{"compound": "MnNi2TiO6", "space_group": "R3", "system": "Pb substitutional on Ni (PbNi) (site 1 of 2), 1 in 8", "method": "GGA-PBEsol", "theoretical largest spacing between adjacent energy levels near the Fermi level [eV]": 0.234, "theoretical electronic gap between occupied and empty levels [eV]": 0.227}
{"compound": "GeSi3", "space_group": "C2/m", "method": "GFN1-xTB (tight binding)", "theoretical largest spacing between adjacent energy levels near the Fermi level [eV]": 0.377, "theoretical electronic gap between occupied and empty levels [eV]": 0.377}
{"compound": "Na2MoO4", "space_group": "Fd-3m", "system": "neutral vacancy on the Mo sublattice (VMo), 28-atom cell", "method": "HSE", "theoretical largest spacing between adjacent energy levels near the Fermi level [eV]": 3.017, "theoretical electronic gap between occupied and empty levels [eV]": 3.017, "total spin magnetic moment of the cell [Bohr magnetons]": 6, "largest local magnetic moment (spin contribution) [Bohr magnetons]": 1.388, "experimental value": "undoped Na2MoO4 (Fd-3m): optical gap = 4.57 eV (absorption edge from [F(R)hv]^2 plot, UV-Vis diffuse reflectance)"}
{"compound": "layered Li2MnO3", "space_group": "C2/m", "system": "neutral Mn vacancy, 36-atom cell", "method": "r²SCAN", "remark": "doubtful: the moment doesn't fit the electron count, so bands are partly filled on this k-mesh", "theoretical largest spacing between adjacent energy levels near the Fermi level [eV]": 0.824, "theoretical electronic gap between occupied and empty levels [eV]": 0.000, "experimental value": "undoped Li2MnO3 (C2/m): band gap = 2.17 eV (powder, diffuse reflectance)"}
{"compound": "GeSiN2O", "space_group": "Cm", "system": "neutral Kr interstitial, under -2.25% of biaxial strain in the (100) plane (on the ordered crystal's own axes), 30-atom cell", "method": "HSE06@PBE", "theoretical largest spacing between adjacent energy levels near the Fermi level [eV]": 5.223, "theoretical electronic gap between occupied and empty levels [eV]": 5.223}
{"compound": "RbLuSe2", "space_group": "R-3m", "system": "neutral Rb vacancy, 28-atom cell", "method": "PBE+D3(BJ)", "theoretical largest spacing between adjacent energy levels near the Fermi level [eV]": 2.121, "theoretical electronic gap between occupied and empty levels [eV]": 0.000}
{"compound": "Al2AsSb", "space_group": "P3m1", "method": "PBE+D3(BJ)", "theoretical largest spacing between adjacent energy levels near the Fermi level [eV]": 0.258, "theoretical electronic gap between occupied and empty levels [eV]": 0.258}
{"compound": "Ba3Hf2SnO9", "space_group": "P-3m1", "method": "HSE06@PBE", "theoretical largest spacing between adjacent energy levels near the Fermi level [eV]": 5.934, "theoretical electronic gap between occupied and empty levels [eV]": 5.934}
{"compound": "antifluorite K2PtCl6", "system": "neutral vacancy on the Pt sublattice (VPt), 36-atom cell", "method": "GGA-PBEsol", "theoretical largest spacing between adjacent energy levels near the Fermi level [eV]": 1.430, "theoretical electronic gap between occupied and empty levels [eV]": 0.000}
{"compound": "WSeTe", "space_group": "P-6m2", "system": "neutral Te vacancy, 24-atom cell", "method": "rev-vdW-DF2", "theoretical largest spacing between adjacent energy levels near the Fermi level [eV]": 0.334, "theoretical electronic gap between occupied and empty levels [eV]": 0.334}
{"compound": "Al4As3Sb", "space_group": "Cm", "system": "under +1.2% of biaxial strain in the (10-10) plane (on the ordered crystal's own axes)", "method": "GGA-PBE", "theoretical largest spacing between adjacent energy levels near the Fermi level [eV]": 0.545, "theoretical electronic gap between occupied and empty levels [eV]": 0.545}
{"compound": "ZrSnSe4", "system": "neutral vacancy on the Sn sublattice (VSn) in a sheet, 36-atom cell", "method": "HSE", "theoretical largest spacing between adjacent energy levels near the Fermi level [eV]": 0.913, "theoretical electronic gap between occupied and empty levels [eV]": 0.913}
{"compound": "SnPtS3Se", "space_group": "P3m1", "system": "under -0.8% of biaxial strain in the (0001) plane (on the ordered crystal's own axes)", "method": "HSE", "theoretical largest spacing between adjacent energy levels near the Fermi level [eV]": 1.355, "theoretical electronic gap between occupied and empty levels [eV]": 1.355}
{"compound": "PbS", "space_group": "P63mc", "system": "neutral interstitial F atom (F(i)), 36-atom cell", "method": "r²SCAN+rVV10", "theoretical largest spacing between adjacent energy levels near the Fermi level [eV]": 0.539, "theoretical electronic gap between occupied and empty levels [eV]": 0.000, "experimental value": "undoped PbS (Fm-3m): band gap = 0.4 eV (298 K)"}
{"compound": "Zr3SiO8", "space_group": "P-43m", "system": "Hf substitutional on Si (HfSi), 1 in 4", "method": "HSE06@PBE", "theoretical largest spacing between adjacent energy levels near the Fermi level [eV]": 6.032, "theoretical electronic gap between occupied and empty levels [eV]": 6.032}
{"compound": "beta-Ge3N4", "space_group": "P63/m", "system": "Al substitutional on Ge (AlGe), 16.7% Al", "method": "GGA-PBEsol", "theoretical largest spacing between adjacent energy levels near the Fermi level [eV]": 2.142, "theoretical electronic gap between occupied and empty levels [eV]": 0.000}
{"compound": "ilmenite-type LiTaO3", "space_group": "R-3", "system": "neutral interstitial O (O(i)), 40-atom cell", "method": "TPSS", "theoretical largest spacing between adjacent energy levels near the Fermi level [eV]": 3.994, "theoretical electronic gap between occupied and empty levels [eV]": 3.994, "experimental value": "undoped LiTaO3 (R3c): band gap = 4.7 eV"}
{"compound": "graphite (C)", "space_group": "P63/mmc", "system": "Si substituting for C (site 1 of 2), 1 in 36", "method": "LDA", "theoretical largest spacing between adjacent energy levels near the Fermi level [eV]": 0.213, "experimental value": "undoped C (graphite, P63/mmc): band gap = 0.0 eV (0 K)"}
{"compound": "In2Ga3AsN4", "space_group": "P1", "system": "Be substituting for Ga (site 1 of 3), 1 in 9", "method": "PBE0", "remark": "doubtful", "theoretical largest spacing between adjacent energy levels near the Fermi level [eV]": 1.177}
{"compound": "zinc-blende AlP", "space_group": "F-43m", "method": "revPBE", "theoretical largest spacing between adjacent energy levels near the Fermi level [eV]": 1.647, "theoretical electronic gap between occupied and empty levels [eV]": 1.647, "experimental value": "band gap = 2.45 eV (300 K)"}
{"compound": "SiCO4", "space_group": "C2221", "method": "vdW-DF-cx", "theoretical largest spacing between adjacent energy levels near the Fermi level [eV]": 6.624, "theoretical electronic gap between occupied and empty levels [eV]": 6.624}
{"compound": "VCr2AlO6", "space_group": "R3", "system": "Ga substitutional on Al (Ga(Al)), 1 in 4", "method": "GGA-PBE", "remark": "not the ground state", "theoretical largest spacing between adjacent energy levels near the Fermi level [eV]": 0.640, "theoretical electronic gap between occupied and empty levels [eV]": 0.171}
{"compound": "InGaAl2N4", "space_group": "Pm", "method": "r²SCAN+D3(BJ)", "theoretical largest spacing between adjacent energy levels near the Fermi level [eV]": 2.354, "theoretical electronic gap between occupied and empty levels [eV]": 2.354}
{"compound": "rutile SnO2", "space_group": "P42/mnm", "system": "neutral O interstitial, 24-atom cell", "method": "HSE06@PBE", "theoretical largest spacing between adjacent energy levels near the Fermi level [eV]": 2.404, "theoretical electronic gap between occupied and empty levels [eV]": 2.404, "experimental value": "undoped SnO2 (P42/mnm): band gap = 3.5 eV (approximate)"}
{"compound": "Zr2Sn2S7Se", "space_group": "Cm", "method": "r²SCANh", "theoretical largest spacing between adjacent energy levels near the Fermi level [eV]": 1.101, "theoretical electronic gap between occupied and empty levels [eV]": 1.101}
{"compound": "Sn2GeSiO8", "space_group": "I-4", "method": "SCAN", "theoretical largest spacing between adjacent energy levels near the Fermi level [eV]": 2.182, "theoretical electronic gap between occupied and empty levels [eV]": 2.182}
{"compound": "HfZrO4", "space_group": "I-4m2", "system": "neutral interstitial O (O(i)), 30-atom cell", "method": "HSE", "theoretical largest spacing between adjacent energy levels near the Fermi level [eV]": 5.939, "theoretical electronic gap between occupied and empty levels [eV]": 5.939}
{"compound": "Ga2AlPAs2", "space_group": "I-4m2", "system": "neutral Al-on-Ga antisite (AlGa), 30-atom cell", "method": "HSE06@PBE", "theoretical largest spacing between adjacent energy levels near the Fermi level [eV]": 2.091, "theoretical electronic gap between occupied and empty levels [eV]": 2.091}
{"compound": "In2Ga4P5As", "space_group": "P1", "system": "Hg substitutional on In (HgIn) (next to 1 As and 3 P), 1 in 4", "method": "GGA-PBEsol", "theoretical largest spacing between adjacent energy levels near the Fermi level [eV]": 0.393, "theoretical electronic gap between occupied and empty levels [eV]": 0.000}
{"compound": "K3GaO3", "space_group": "C2/m", "method": "r²SCAN0", "theoretical largest spacing between adjacent energy levels near the Fermi level [eV]": 5.417, "theoretical electronic gap between occupied and empty levels [eV]": 5.417}
{"compound": "WMoO6", "space_group": "Pm", "system": "under +3% of biaxial strain in the (001) plane (on the ordered crystal's own axes)", "method": "LDA", "theoretical largest spacing between adjacent energy levels near the Fermi level [eV]": 1.770, "theoretical electronic gap between occupied and empty levels [eV]": 1.770}
{"compound": "Al2Se3", "space_group": "R3", "method": "GGA-PBEsol", "theoretical largest spacing between adjacent energy levels near the Fermi level [eV]": 1.093, "theoretical electronic gap between occupied and empty levels [eV]": 1.093, "experimental value": "Al2Se3 (wurtzite, P63mc): band gap = 3.1 eV (298 K)"}